First-principles data

formula, space group, system, method, remark, result, lab value
InS, -, sheet, HSE06@PBE, -, calculated smallest direct gap 2.493 eV, -
CdMg3S3Te, "P3m1, trigonal", +1% (0001) biaxial strain, PBEsol, -, "hole mass (harmonic mean over directions) 0.464 m_e; energy relative to the unstrained cell 1.198 meV/atom; mean in-plane stress, positive in tension 0.797 GPa", -
zinc-blende gallium phosphide, -, -, PW91, -, volume 21.2 Å³ per atom, volume = 20.24 Å³/atom (diffraction)
Co6FeMn, "P4/mmm, tetragonal", +1.6% (110) biaxial strain, PBEsol, doubtful, magnetic moment 0.94 μB per atom, -
Ga2LiPd, "Fm-3m, cubic", -, MS2, -, density of states within about 0.2 eV of the Fermi level 0.212 states/eV per atom; mean Fermi velocity 11.10 10⁵ m/s, -
PdNiGe2, Pmc21, -3% biaxial strain in the (001) plane, r2SCAN, -, longest distance from Ge to its first shell of neighbours 2.899 Å; strain normal to the (001) plane 3.966 %, -
WTi3Te8, P-6m2, -, rVV10, -, bulk modulus 36 GPa, -
MoNaS3, "Pm-3m, cubic", pressure: 3 GPa, rSCAN, -, volume 20.4 Å³ per atom, -
rock-salt RbH, Fm-3m, -, rev-vdW-DF2, -, bulk modulus 12 GPa, "bulk modulus = 10 GPa (powder, high-pressure X-ray diffraction)"
C2Li2Pt, "P-3m1, trigonal", +1% [11-20] uniaxial strain, LAK, -, "energy relative to the unstrained cell 0.140 meV/atom; uniaxial stress, positive in tension 0.318 GPa", -
rock-salt chromium nitride, -, -, MACE-MPA-0 (machine-learned potential), not the ground state, shear modulus (Hill average) 37.49 GPa; Young's modulus (Hill average) 103.6 GPa; elastic constant C11 319.8 GPa; elastic constant C12 58.01 GPa; elastic constant C44 10.36 GPa; Poisson's ratio (Hill average) 0.381, "Young's modulus = 400 GPa (298 K); CrN (Fm-3m): C11 = 540 GPa (film, X-ray diffraction strain analysis of a polycrystalline coating), Poisson's ratio = 0.22 (film)"
GeSe2, -, sheet, r2SCAN, -, calculated smallest direct gap 0.672 eV, -
LaN2Sc, "P4/mmm, tetragonal", -, PBE, doubtful, density of states within about 0.2 eV of the Fermi level 0.115 states/eV per atom, -
silver aluminate, "R3m, rhombohedral", pressure: 4.5 GPa, PBE, -, lattice constant a 2.869 Å; lattice constant c 18.22 Å; density 6.398 g/cm³; mean distance to the nearest neighbour 1.980 Å, -
CuO4Sn3, "P4mm, tetragonal", -, r²SCAN+D3(BJ), -, volume 16.3 Å³ per atom, -
CuSn, R-3m, -, PBEsol, -, formation energy 0.11 eV per atom, -
AsPSnZn, "R3m, rhombohedral", -, PBE, -, volume 24.8 Å³ per atom, -
cobalt aluminide, "Pm-3m, cubic", in the unit cell of RuAl, PBE, -, magnetic moment 0.04 μB per atom, -
Al2In2O3S3, "R3, rhombohedral", pressure: 10 GPa, MACE-MPA-0 (machine-learned potential), -, volume 13.3 Å³ per atom, -
C2Cs2Pd, "P-3m1, trigonal", -, GW (G0W0 from PBE), -, calculated band gap 2.35 eV, -
S2Ta3, "Aem2, orthorhombic", -3% (100) biaxial strain, CHGNet 0.3.0 (machine-learned potential), -, volume 17.8 Å³ per atom, unstrained S2Ta3 (Aem2): volume = 18.05 Å³/atom (diffraction)
Gd12InNi6, "Im-3, cubic", -, PBE+U, -, volume 25.2 Å³ per atom, -
hafnium diselenide, -, 2D slab, r2SCAN, -, electron affinity 4.90 eV, -
AsGaInSb, "Pmm2, orthorhombic", "(100) biaxial strain, ε∥ = +1.6%, ε⊥ = 0", PBE, -, "energy relative to the unstrained cell 5.374 meV/atom; mean in-plane stress, positive in tension 1.692 GPa", -